Simulation summary

Calculations on In$_{2}$Au$_{2}$Ni$_{3}$ [R$\bar{3}$m] with WC yield a calculated band-gap energy of 0.00 eV.

With rMS-RPBEl, we obtain for the (100) surface of La4InTe3 [I4/mmm] (16.0 Å film) a calculated band-gap energy of 0.00 eV.

With r²SCAN, we obtain for a neutral boron vacancy defect (5-fold site) in CsB$_{3}$H$_{8}$ [Cmcm] (72-atom cell) a calculated largest energy gap near the Fermi level of 2.159 eV and a calculated electronic gap between occupied and empty levels of 1.710 eV.

Calculations on a (101)-cut slab of AuFe$_{2}$Zr$_{3}$ (about 9 Å thick (on the ordered crystal's own axes), with Mn for the outermost Fe) with HSE06 yield an electron work function of 3.58 eV.

In experiments on AuNaSe2 (P21/c), a = 6.991, c = 6.724 Å (single crystal, 296 K, single-crystal X-ray diffraction, on the paper's own axes). Calculations on AuNaSe$_{2}$ [P2$_{1}$/c] with r²SCAN yield a unit-cell parameter a of 7.007 Å, a cell parameter along the b axis of 8.466 Å, a lattice constant c of 6.780 Å, a theoretical density of 6.456 g/cm^3, an avg. NN distance r$_{NN}$ of 2.601 Å and a β (conventional cell) of 104.8 degrees.

Calculations on the (10$\bar{1}$0) SnCo$_{3}$Nb$_{2}$ surface [P6$_{3}$/mmc] (4.3 Å film) with PBEsol+SOC yield a N(E) within ~0.2 eV of E$_{F}$ of 1.631 states/eV per atom, a largest local magnetic moment (spin contribution) of 1.001 μ_B and a maximum magnitude of the site-projected orbital moment of 0.081 μ_B.

Calculations on SnGa$_{2}$ZnN$_{4}$ [Pmm2] with WC yield a V/N of 12.6 Å^3/atom.

Calculations on RuNi4Al5 [P4/m] with MACE-MPA-0 (machine-learned potential) yield a lowest Γ-point phonon frequency excluding acoustic modes (imaginary reported as negative) of 126.4 1/cm.

With TM, we obtain for Mg3SiGe [Pmc21] a V/N of 18.9 Å^3/atom.

Calculations on a neutral N interstitial in Cu3Ge [P63/mmc] (24-atom cell) with LDA yield a N(E) within ~0.4 eV of E$_{F}$ of 0.290 states/eV per atom.

With OFR2, we obtain for a nanosheet of MoWNbSe$_{6}$ [Cm] (1 layer) (remark: doubtful: it includes the strain energy of another functional's geometry) a formation energy of -0.73 eV atom⁻¹.

With HISS, we obtain for a (001)-cut slab of In$_{2}$Ag$_{6}$Au$_{3}$ (about 10 Å thick (on the ordered crystal's own axes), with Cu for the outermost Ag) an electron work function of 4.55 eV.